Simulation summary

r²SCAN+rVV10 predicts that Rb3MoI3Br3 in R3c, no. 161 has a magnetic moment of 0.00 μB/atom. PBE gives Na3TaS4 (sodium tetrathiotantalate) in Cmc21, no. 36 a formation energy of -1.14 eV/atom. r²SCAN+rVV10 predicts that BaTaO2F3 in P21, no. 4 has a magnetic moment of 0.00 μB/atom. HSE06 predicts that stannite Cu2HgSnTe4 has a theoretical band gap of 0.39 eV. rev-vdW-DF2 gives CsSnF3 (cesium tin fluoride) in R-3, no. 148 a formation energy of -2.55 eV/atom. HSE06 predicts that Ba2PbTiO6 in Fm-3m, no. 225 has a magnetic moment of 0.00 μB/atom. r²SCAN+rVV10 predicts that LaBi2O4I in P4/mmm, no. 123 has a shear modulus of 39 GPa and a Young's modulus of 98 GPa. LDA predicts that BaZn2 in Imma, no. 74 (compare: mixture) has a volume in LDA of 23.13 Å³ per atom and a formation energy in LDA of -0.195 eV per atom. optB86b-vdW predicts that Hg4Se3S in Pm has a density of 8.32 g/cm³ and an energy above competing phases of 43 meV/atom. r²SCAN+U gives CrOF in Pca21 a density of 4.64 g/cm³ and an energy above competing phases of 63 meV/atom. PBE gives Li4Y2GaSi in Pmma, no. 51 a formation energy of -0.36 eV/atom. PBE gives NaGd2F7 in P21 a formation energy of -3.79 eV/atom. PBE predicts that Rh2MnPb in Fm-3m, no. 225 has a volume of 16.4 Å³/atom. Experimentally, it has a volume of 15.87 Å³/atom (diffraction). r²SCAN+U gives BaNiO2 in P212121, no. 19 a largest atomic moment of 1.61 μB, a magnetisation of 0.00 T and a lead of parallel spins over the best other order of -11.7 meV per magnetic atom. r²SCAN+rVV10 predicts that K2Hg3Te4 in Ibam, no. 72 has a density of 6.24 g/cm³, an energy above competing phases of 24 meV/atom and a cohesive energy of 2.12 eV/atom. r2SCAN gives Ba3SrI8 in I4/mmm, no. 139 a volume of 46.9 Å³/atom. r²SCAN+U gives FeV2O6 in C2/m, no. 12 a density of 4.13 g/cm³. r²SCAN+rVV10 predicts that CsAg2Bi in I41/amd, no. 141 has a volume of 39.4 Å³/atom. r²SCAN+U gives NiIrF6 in R-3, no. 148 a swelling on filling with Li of 6.1 %, a mean voltage on filling with Li of 3.94 V, a mean binding energy of Li in the voids of 3.94 eV per atom, a Li atoms taken up per formula unit of 1 and an energy above rivals once filled with Li of 67 meV per atom. PBEsol+DMFT on the frontier bands at 600 K, paramagnetic gives α-Sr2CrO4 in I4/mmm, no. 139 (kelvin: 600) a paramagnet's gap by DMFT on the frontier bands of 1.3 eV, a paramagnet's lasting local moment along one axis by DMFT on the frontier bands of 2 μB and an instantaneous local moment along one axis by DMFT on the frontier bands of 1.99 μB. Experiment gives Sr2CrO4 (I4/mmm) a band gap of 0.3 eV (film, in-plane optical conductivity). r2SCAN predicts that CaYbHf2O6 in P21/m, no. 11 has a density of 8.71 g/cm³, an energy above competing phases of 0 meV/atom and a cohesive energy of 7.02 eV/atom. r²SCAN+U predicts that VOF in P21/c has a magnetic moment of 0.67 μB/atom. r²SCAN+U gives K2NiO3 in Pnma, no. 62 a formation energy of -1.24 eV/atom. PBE gives Fe5Al3O12 in P1 a magnetic moment of 0.75 μB/atom.